Computed values

InSrBr2Cl (P2_1/m, #11); HSE; calculated min. direct gap 3.67 eV; calculated band gap with SOC 3.50 eV
SnRb3Sb3 (Cm, #8); HSE; calculated min. direct gap 0.16 eV; calculated band gap with SOC 0.11 eV; calculated lowest direct bandgap including spin-orbit interaction 0.11 eV
ScBiCl6 (C2, #5); r2SCAN+rVV10; calculated min. direct gap 4.02 eV; calculated band gap with SOC 3.22 eV
CrLiRbCl6 (C2, #5); HSE; calculated min. direct gap 1.37 eV
FeLuKS3 (Cm, #8); r²SCAN; calculated min. direct gap 0.22 eV
Ag3C2O6 (P-1, #2); HSE; calculated min. direct gap 1.07 eV
tetragonal Cu2S; HSE; calculated min. direct gap 1.88 eV; calculated band gap with SOC 1.73 eV [measured: Cu2S (chalcocite, P21/c): band gap = 1.2 eV (direct); Cu2S (monoclinic low chalcocite, P21/c): smallest direct gap = 1.47 eV (nanostructure, film, UV-visible reflectance)]
MoN2 (P-6m2, #187); HSE; calculated min. direct gap 1.77 eV; calculated band gap with SOC 1.19 eV
YHI2 (R3m, #160); r2SCAN+rVV10; calculated min. direct gap 3.51 eV; calculated band gap with SOC 2.98 eV
Ca2CoO4 (P21/c); HSE; calculated min. direct gap 3.05 eV
HfLiKCl6 (P-31c, #163); HSE; calculated min. direct gap 5.78 eV; calculated band gap with SOC 5.66 eV; calculated lowest direct bandgap including spin-orbit interaction 5.69 eV
(BIBr2)(BI3) (Pm); HSE; calculated min. direct gap 3.74 eV; calculated band gap with SOC 3.39 eV; calculated lowest direct bandgap including spin-orbit interaction 3.45 eV
K2NpSbSe4 (P2/m); HSE; calculated min. direct gap 1.66 eV
GdAg3Br6 (C2); HSE; calculated min. direct gap 3.48 eV
Gd2Te4SO14 (P-1, #2); HSE; calculated min. direct gap 4.90 eV; calculated band gap with SOC 4.83 eV
YSrLiSe3 (C2/m, #12); HSE; calculated min. direct gap 2.39 eV; calculated band gap with SOC 2.05 eV
FePO4-II; GW (G0W0@r2SCAN); calculated min. direct gap 3.44 eV; calculated band gap with SOC 3.42 eV; renormalisation factor Z at the valence-band maximum 0.70; spectral weight of the quasiparticle peak at the CBM 0.62
MnSrLi3N3 (R-3, #148); HSE; calculated min. direct gap 2.67 eV [measured: band gap = 1.11 eV (powder, diffuse reflectance)]
TlOCl (Pmmn); HSE; calculated min. direct gap 2.21 eV; calculated band gap with SOC 1.87 eV; calculated lowest direct bandgap including spin-orbit interaction 2.21 eV
NbAsO4 (Pnna, #52); HSE; calculated min. direct gap 4.07 eV; calculated band gap with SOC 3.69 eV
Sr2(PO4)Cl (Pbcm); HSE; calculated min. direct gap 6.90 eV; calculated band gap with SOC 6.78 eV
KSi (I4_1/acd, #142); r²SCAN; calculated min. direct gap 1.72 eV
VCd2CsCl8 (P-1, #2); HSE; calculated min. direct gap 2.96 eV
Na3OBr antiperovskite; HSE; calculated min. direct gap 3.38 eV; calculated band gap with SOC 3.37 eV